SnRb2Br2Cl4 [I4/mmm, tetragonal]
functional: OFR2
effective mass of electrons: 0.42 m_0

Zn4Ni5Cr [P4/mmm, tetragonal]
functional: DFT (r2SCAN)
cell volume per atom: 11.4 Å^3/atom

RuNbK2O6 [Fm-3m, cubic], neutral V_O, 30 atoms per supercell
functional: hybrid DFT (HSE06)
density of states N(E) averaged over approximately E_F ± 0.4 eV: 0.272 states/eV per atom

MoTa2Ti (010) [Immm, orthorhombic], d_slab = 6.9 Å
functional: DFT-PBEsol
density of states N(E) averaged over approximately E_F ± 0.2 eV: 1.302 states/eV per atom

In3GaN4 [Cm], neutral N vacancy (site 3 of 8), 32-atom cell, from the pure elements
functional: DFT-PBEsol
defect formation enthalpy ΔH_f: 1.68 eV

CaAuGa [C2/m]
functional: PET-MAD-S 1.6 (machine-learned potential)
cell volume per atom: 21.5 Å^3/atom
experimental value: CaAuGa (Pnma): volume = 21.31 Å³/atom (diffraction)

In8Se (100) [I4/mmm, tetragonal], d_slab = 11.3 Å
functional: vdW-DF3-opt2
remark: doubtful: it includes the strain energy of another functional's geometry
surface energy γ: 0.45 J/m²

Mo5Ti3 (010) [C2/m, monoclinic], d_slab = 11.2 Å
functional: hybrid DFT (HSE06)
remark: doubtful: it includes the strain energy of another functional's geometry
surface energy γ: 2.62 J/m²

InZnGeAs3 [Cm, monoclinic], Ga_Zn, sublattice concentration 1/6
functional: DFT (r2SCAN)
density of states N(E) averaged over approximately E_F ± 0.4 eV: 0.078 states/eV per atom

Tl2NaKO2 (010) [Cm, monoclinic], d_slab = 3.5 Å
functional: r2SCAN+D3(BJ)-ATM
surface energy γ: 0.43 J/m²

Ti3HfC2As2 (11-20) [P3m1, trigonal], d_slab = 4.8 Å
functional: hybrid DFT (HSE06)
workfunction: 4.00 eV

InSbSe [Cm, monoclinic]
functional: r2SCAN+D3(BJ)
a: 15.98 Å
cell parameter along the b axis: 4.066 Å
c: 6.811 Å

Sc2TeSe [P-6m2], (11-20) surface, 9.7 Å film
functional: DFT (r2SCAN)
surface energy γ: 0.80 J/m²

Al2Pt7Ca3 [C2/m, monoclinic], neutral V_Ca (20-fold site), 36 atoms per supercell
functional: DFT (r2SCAN)
density of states N(E) averaged over approximately E_F ± 0.4 eV: 0.425 states/eV per atom

Al2CuNi2Ti [Amm2, orthorhombic]
functional: DFT-PBEsol
remark: without LO-TO splitting
highest-frequency Γ mode without LO–TO splitting: 316 1/cm

Sn5InY8 [I-4, tetragonal]
functional: r2SCAN+SOC
density of states N(E) averaged over approximately E_F ± 0.4 eV: 0.472 states/eV per atom

ScAlNa2Se4 [P2/m, monoclinic]
functional: DFT-PBEsol
harmonic average of the effective mass of holes over crystal directions: 0.350 m_0

Co2RuScC [P4/mmm, tetragonal]
functional: LAK
net magnetic moment μ: 0.41 Bohr magnetons per atom

AuIrTi4 (110) [P4/mmm, tetragonal], d_slab = 8.6 Å
functional: GAM
remark: doubtful: it includes the strain energy of another functional's geometry
surface energy γ: 2.29 J/m²

Ti2LaKO6 [P4/mmm, tetragonal], N_O (site 3 of 3), dopant: N, 4.17%
functional: SCAN
total spin magnetic moment of the cell: 1 μ_B
largest local spin magnetic moment μ_spin: 0.560 μ_B

Co2VSi3 [R3m, rhombohedral], Mn_Co (next to 5 Si and 3 V), sublattice concentration 1/8
functional: r2SCAN+rVV10
density of states N(E) averaged over approximately E_F ± 0.4 eV: 0.591 states/eV per atom

GaScSr2O5 [Cm, monoclinic], Zn_Ga, sublattice concentration 1/4
functional: DFT (r2SCAN)
remark: doubtful: the moment doesn't fit the electron count, so bands are partly filled on this k-mesh
calculated maximum bandgap in the neighbourhood of the Fermi energy: 3.582 eV
calculated E_LUMO − E_HOMO: 0.000 eV

Pd4LaP2 [P42/mnm, tetragonal], C_P, sublattice concentration 1/8
functional: DFT (r2SCAN)
density of states N(E) averaged over approximately E_F ± 0.4 eV: 0.544 states/eV per atom

NiMgSi [P4/nmm, tetragonal], Al_Ni, sublattice concentration 1/8
functional: DFT-PBEsol
density of states N(E) averaged over approximately E_F ± 0.4 eV: 0.460 states/eV per atom

TiVGe [I4/mmm], (001) surface, 20.8 Å film
functional: hybrid DFT (HSE06)
workfunction: 3.47 eV

AlMn2O6 (10-10) [P-31m, trigonal], d_slab = 12.2 Å
functional: DFT (r2SCAN)
surface energy γ: 2.07 J/m²

GaNiCoTi (110) [F-43m, cubic], d_slab = 6.1 Å
functional: DFT-PBEsol
density of states N(E) averaged over approximately E_F ± 0.2 eV: 0.737 states/eV per atom
largest local spin magnetic moment μ_spin: 0.000 μ_B

Bi3ScS6 [P21/m, monoclinic], neutral Bi_Sc, 40 atoms per supercell
functional: HISS
calculated maximum bandgap in the neighbourhood of the Fermi energy: 1.827 eV
calculated E_LUMO − E_HOMO: 1.827 eV

SnIrRuMg [F-43m, cubic], Sb_Sn, dopant: Sb, 25%
functional: DFT (LDA)
density of states N(E) averaged over approximately E_F ± 0.4 eV: 0.309 states/eV per atom

Pt4Se7Te [P3m1, trigonal], Cl_Se (site 1 of 7), sublattice concentration 1/21
functional: rev-vdW-DF2
substitutional energy: 0.29 eV

ZnCu2SiSe3Te [Cm, monoclinic], neutral V_Se (site 1 of 2), 32 atoms per supercell
functional: DFT (r2SCAN)
calculated maximum bandgap in the neighbourhood of the Fermi energy: 0.688 eV
calculated E_LUMO − E_HOMO: 0.688 eV

Al2NiPtCo2 [P4mm, tetragonal]
functional: DFT-PBEsol
shear sound speed (polycrystalline): 3.082 km s⁻¹
Debye temperature (elastic): 449.6 K